Computed values

Task: estimate the vdW-DF2 result for In₂Al₂NP₃ (No. 38) (remark: without LO-TO splitting).
Answer: highest zone-center phonon frequency 537 cm⁻¹

Task: estimate the GGA-PBEsol result for MgCdZn₂Se₂S₂ (No. 5) (biaxially strained by -0.75% in the (001) plane) (remark: without LO-TO splitting).
Answer: highest zone-center phonon frequency 358 cm⁻¹

Q: What does PET-OMAD-S (machine-learned potential) give for W₃Mo₂Ru (No. 123) (remark: without LO-TO splitting)?
A: The highest zone-center phonon frequency is 244 cm⁻¹.

Q: What does GGA-PBEsol give for Be4Zn2S3Se3 (P3m1) (remark: without LO-TO splitting)?
A: The highest zone-center phonon frequency is 605 cm⁻¹.

Q: What does r²SCAN give for Ti₆Al₃CN₂ (No. 12) (at the lattice parameters of Hf₆Al₃CN₂) (remark: without LO-TO splitting)?
A: The highest zone-center phonon frequency is 572 cm⁻¹.

Q: What does GGA-PBEsol give for Ca2Au (Cmce) (-1% uniaxial strain along [100]) (remark: without LO-TO splitting)?
A: The highest zone-center phonon frequency is 176 cm⁻¹.

Task: estimate the GGA-PBEsol result for CaCdZn₂Se₄ (No. 25) (remark: without LO-TO splitting).
Answer: highest zone-center phonon frequency 269 cm⁻¹

Task: estimate the r²SCAN result for Ca4TeSeF4 (Cmmm) (+1% biaxial strain in the (001) plane) (remark: without LO-TO splitting).
Answer: highest zone-center phonon frequency 375 cm⁻¹

Q: What does r²SCAN give for Mg4AuSn (I422) (remark: without LO-TO splitting)?
A: The highest zone-center phonon frequency is 262 cm⁻¹.

Q: What does r²SCAN give for GaSc4InN6 (P3m1) (remark: without LO-TO splitting)?
A: The highest zone-center phonon frequency is 674 cm⁻¹.

Task: estimate the Tersoff (force field) result for Si5C (P3m1) (+1.6% biaxial strain in the (0001) plane, other dimensions held) (remark: without LO-TO splitting).
Answer: highest zone-center phonon frequency 818 cm⁻¹

Task: estimate the r²SCAN result for ZrTiTa2Si2 (P4mm) (remark: without LO-TO splitting).
Answer: highest zone-center phonon frequency 391 cm⁻¹

Q: What does r²SCAN give for ZrAl (Cmcm) (on the lattice of ZrSi) (remark: without LO-TO splitting)?
A: The highest zone-center phonon frequency is 476 cm⁻¹.

Q: What does AM05 give for Mg₃Se₂Te (No. 44) (remark: without LO-TO splitting)?
A: The highest zone-center phonon frequency is 287 cm⁻¹.

Q: What does GGA-PBEsol give for Mo₂P₃ (No. 187) (biaxially strained by +2.25% in the (0001) plane) (remark: without LO-TO splitting)?
A: The highest zone-center phonon frequency is 559 cm⁻¹.

Task: estimate the GGA-PBEsol result for AgIn₂PSe₂ (No. 119) (remark: without LO-TO splitting).
Answer: highest zone-center phonon frequency 306 cm⁻¹

Task: estimate the GGA-PBEsol result for LaZn₄Pd (No. 216) (remark: without LO-TO splitting).
Answer: highest zone-center phonon frequency 241 cm⁻¹

As measured, C2HgN2S2 (C2/m) at ambient pressure has a highest zone-centre phonon of 2112 cm⁻¹ (Raman spectroscopy).
Task: estimate the HSE06+D3 result for C2HgN2S2 (C2/m) (at 2 GPa) (remark: without LO-TO splitting).
Answer: highest zone-center phonon frequency 2234 cm⁻¹

Task: estimate the optPBE-vdW result for Co₃Al (No. 225) (remark: without LO-TO splitting).
Answer: highest zone-center phonon frequency 339 cm⁻¹

Task: estimate the r²SCAN result for LaIrH6 (R-3m) (-2.4% biaxial strain in the (11-20) plane) (remark: without LO-TO splitting).
Answer: highest zone-center phonon frequency 2172 cm⁻¹

Task: estimate the GGA-PBEsol result for ordered Mg₀.₅Cd₀.₅O (No. 160) (remark: without LO-TO splitting).
Answer: highest zone-center phonon frequency 551 cm⁻¹

Q: What does PET-OMAD-S (machine-learned potential) give for MgCdSeS (No. 25) (remark: without LO-TO splitting)?
A: The highest zone-center phonon frequency is 265 cm⁻¹.

Q: What does PET-OMAD-S+D3(BJ) (machine-learned potential) give for AuCuAl₂Te₄ (No. 121) (remark: without LO-TO splitting)?
A: The highest zone-center phonon frequency is 343 cm⁻¹.

Q: What does EAM (force field) give for Zr4NiCu (P4/mmm) (remark: without LO-TO splitting)?
A: The highest zone-center phonon frequency is 215 cm⁻¹.